tetragonal Mg2ZnN2 (space group I4/mmm) / PET-MAD-S 1.6 (machine-learned potential) / atomic volume: 11.9 A^3/atom
hexagonal WSi2 (space group P6222), under biaxial strain of -4.5% in the (0001) plane / revPBE / atomic volume: 12.9 A^3/atom [observed: unstrained WSi2 (I4/mmm): volume = 13.48 Å³/atom (diffraction)]
CuAu-ordered GaAlAs2 (space group P-4m2), -1.5% biaxial strain in the (001) plane / GFN1-xTB (tight binding) / atomic volume: 22.5 A^3/atom
tetragonal TiVCN (space group P4/mmm) / PBEsol / atomic volume: 9.0 A^3/atom
rhombohedral LiNbO3 (space group R3), R3 configuration, 43% heteroatomic pairs / SevenNet-0 (machine-learned potential) / atomic volume: 12.2 A^3/atom [observed: LiNbO3 (R3c): volume = 10.63 Å³/atom (293 K, diffraction)]
hexagonal HfP (space group P63/mmc) / CHGNet 0.3.0 (machine-learned potential) / atomic volume: 18.1 A^3/atom
rhombohedral Mo2N (space group R-3m) / r2SCAN+D3(BJ) / atomic volume: 11.9 A^3/atom [observed: Mo2N (I41/amd): volume = 11.76 Å³/atom (diffraction)]
orthorhombic Sn2S3Se (space group Imm2), under biaxial strain of +0.75% in the (001) plane / PBE+D3(BJ) / atomic volume: 24.5 A^3/atom
monoclinic Zr2TaTiSi4 (space group Pm), ε_[100] = +1%, uniaxial / PET-OMat-S (machine-learned potential) / atomic volume: 16.5 A^3/atom
rhombohedral GaAlO3 (space group R3c), ε_[1-100] = -0.5%, uniaxial / MACE-MPA-0 (machine-learned potential) / atomic volume: 9.3 A^3/atom
TiNbN2 (space group P4/mmm) / RPBE / atomic volume: 10.5 A^3/atom
SiO2 (space group P1), -1% biaxial strain in the (001) plane / non-SCC DFTB (tight binding) / atomic volume: 16.0 A^3/atom [observed: unstrained SiO2 (P1): volume = 14.74 Å³/atom (diffraction)]